Computed values

DFT (PBEsol) gives Li1 S2 V1 (space group R3m) a volume of 14.0 Å³/atom. Measurements on Li1 S2 V1 (P-3m1) find a volume of 15.19 Å³/atom (diffraction).

r2SCAN meta-GGA gives Mg1 O4 Si1 Zn1 (space group Imma) a volume of 9.5 Å³/atom.

strained cells' levels (r²SCAN, without spin-orbit coupling) gives Au3 Cu3 Nb2 Te8 (space group R3m) (temperature: 600, bands: hse06, carriers: holes, doping: 19) a DP constant for holes of 1.3 eV.

r²SCAN with independent particles and HSE06's gap, at 589 nm gives HfTi5O12 (space group Cmmm) an optical birefringence at λ = 589 nm (provided ħω is below the direct bandgap) of 0.206 and a refractive index n at 589 nm (below the direct band gap) of 2.47.

r2SCAN meta-GGA gives Al1 As4 Li1 Si2 (space group I-4) a volume of 21.6 Å³/atom.

r²SCAN with the gap of HSE06, with independent particles predicts that Ag1 Ba1 H1 Se1 (space group P4/nmm) has a largest principal refractive index at 633 nm of 2.65.

anisotropic Eliashberg theory in PBEsol predicts that N1 O5 Sc6 (space group P-3m1) has a superconducting critical temperature Tc (anisotropic Migdal–Eliashberg) of 8.0 K.

r²SCAN+U gives rhombohedral FeF3 a bulk modulus B of 25 GPa. In the lab, FeF3 (R-3c) shows a bulk modulus of 12 GPa (powder, high-pressure energy-dispersive X-ray diffraction).